Computed values

HSE06 gives schafarzikite-type zinc antimonite a volume per atom of 16 Å^3/atom. When it is measured, the volume is 15.28 Å³/atom (diffraction).
r2SCAN+U+rVV10 predicts that NiH10As4O16 (P-1, No. 2) has a heat of formation of -1.2 eV atom⁻¹.
r2SCAN, of the electrons alone, at long wavelengths predicts that anatase titanium dioxide has a birefringence δ of 0.090 and a RI of 2.452. When TiO2 (I41/amd) is measured, the size of the birefringence is 0.073 (anatase, at 589 nm) and the refractive index is 2.5612 (anatase, at 589.3 nm).
r2SCAN+D4 gives AsTe2 (P-3m1, No. 164) a compression modulus of 28 GPa.
r2SCAN predicts that Ti2Al2GeO9 (R-3c, No. 167) has a heat of formation of -2.9 eV atom⁻¹.
r2SCAN, with independent particles predicts that Re2WTi (R-3m, No. 166) has a k (film, λ = 365 nm) of 3.06 and an optical constant n of the film at a wavelength of 365 nm of 3.87.
r2SCAN predicts that Sn3RhCo3Ge3Te6 (R-3, No. 148) has a calculated E_g of 0.6 eV.
r2SCAN+U+rVV10 gives K2Co2O5 (Cmce) a compression modulus of 43 GPa.
r2SCAN predicts that Cu8Ba3TlTe2Se6 (P4/mmm, No. 123) has a total magnetic moment per atom of 0.0 Bohr magnetons per atom.
Boltzmann equation in r2SCAN+U predicts that MnMgTeO6 (P312, No. 149) (remark: without scattering by spins) has a κ_lat anisotropy ratio (max/min) at room temperature from BTE calculations using r2SCAN with a Hubbard U correction of 2.47, a κ_lat along the lowest-conductivity axis (T = 300 K, BTE, r²SCAN+U) of 6.75 W/mK and a r2SCAN+U direction-averaged lattice thermal conductivity κ_L at room temperature of 13.3 W/mK.
r2SCAN+rVV10 gives the (001) surface of Hg2PoSe (I-42d) an ionization energy of 5.3 eV.
r2SCAN gives KTiPtAuSb2 (R3m) a volume per atom of 26 Å^3/atom.
HSE06 gives W3SnTi3Pb2O18 (P-1, No. 2) a calculated E_g of 2.8 eV.
r2SCAN gives AgBa2O4 (I4/mmm, No. 139) a volume per atom of 16 Å^3/atom.
Boltzmann equation in PET-MAD, on a structure that the potential relaxed and DFT didn't gives FeOs2GaAlSi3 (P-1) (temperature: 300) a coherence (tunnelling) conductivity normalised to total κ_L at room temperature (BTE, MLIP force constants) of 7.46 %, a proportion of heat-carrying phonon scattering due to 4-phonon interactions at room temperature (Peierls-Boltzmann equation, machine-learning force field) of 2.4 %, a phonon mean free path at 50% cumulative lattice thermal conductivity at room temperature (BTE, machine-learning potential) of 47.5 nm, a lattice thermal conductivity κ_a at room temperature (Boltzmann transport, ML potential) of 5.88 W/mK, a κ_ph,b (300 K, MLIP + BTE) of 4.87 W/mK and a c-axis lattice thermal conductivity at room temperature from the Boltzmann transport equation with a machine-learned potential of 5.40 W/mK.
r2SCAN gives NiSr2H6 (Cmce, No. 64) a heat of formation of -0.5 eV atom⁻¹.
Boltzmann equation in PET-MAD, on a structure that the potential relaxed and DFT didn't gives thallium arsenic selenide (R3m, No. 160) (temperature: 300) a phonon ⟨Γ/ω⟩ at room temperature (MLIP, BTE) of 16.11 %.
r2SCAN+rVV10 predicts that SnPtS4 (P2/m, No. 10) (temperature: 300) has a r2SCAN Boltzmann-transport lattice thermal conductivity κ_l along the best-conducting direction at room temperature of 41.10 W/mK, an average LTC at room temperature excluding isotope scattering, from r2SCAN Boltzmann transport calculations of 27.28 W/mK, a relative weight of four-phonon processes in the scattering of heat-conducting phonons at room temperature (r2SCAN Boltzmann transport) of 5.0 %, a phonon MFP at 50% of cumulative κ_L at room temperature from the Boltzmann transport equation with r2SCAN of 110.1 nm, a κ_lat along the a axis at room temperature from the phonon Boltzmann equation in r2SCAN of 2.07 W/mK and a lattice contribution to the thermal conductivity along b at room temperature (Boltzmann transport, r2SCAN meta-GGA) of 41.10 W/mK.
r2SCAN gives spinel magnesium scandium sulfide a heat of formation of -2.1 eV atom⁻¹.
r2SCAN+U gives FeAuO2 (P41212) a volume per atom of 16 Å^3/atom.
r2SCAN predicts that the (01-18) surface plane of MnZnCu3S5 (R3m, No. 160) has a surface energy γ of 0.6 J m-2.
HSE06+D3 gives CdTe (R3m) a heat of formation of -0.5 eV atom⁻¹. In the lab, CdTe (F-43m) shows a formation enthalpy of -92 kJ/mol (298 K).
r2SCAN predicts that the (1 1 0) surface plane of half-Heusler SnPtZr has a surface energy γ of 1.9 J m-2.
r2SCAN+rVV10 predicts that Rb2In2O3 (R32) has a heat of formation of -1.6 eV atom⁻¹.
r2SCAN predicts that Hf3Be2C4 (C2/c) has a volume per atom of 11 Å^3/atom.
r2SCAN predicts that the (100) surface of NaZrSe2 (I41/amd) has a vacuum work function of 3.2 eV.
r2SCAN gives CrTiO3 (R-3) a compression modulus of 226 GPa.
phonons at Γ and the response to a field (r2SCAN) gives CuAgB2Se4 (P2221, No. 17) an ε_static as supplied to AMSET of 10.2 and an effective polar optical phonon energy of 32 meV.
r2SCAN predicts that Sr4Ba2Ge3N4 (Ccce, No. 68) has a crystal density of 4.49 g/cc, a formation energy with respect to competing phases of 57 meV atom⁻¹, an energy of cohesion of 3.95 eV atom⁻¹ and a DOS at the Fermi level of 0.26 per eV per atom.
HSE06 predicts that AuAg2Ge2Si3P6 (Cm, No. 8) has a calculated minimum vertical gap between the valence and conduction bands of 0.90 eV.
r2SCAN predicts that Mo2BaNa2O8 (C2/c, No. 15) has a volume per atom of 15 Å^3/atom.
PBEsol gives Zr4C3 (C2/m, No. 12) a volume per atom of 15 Å^3/atom.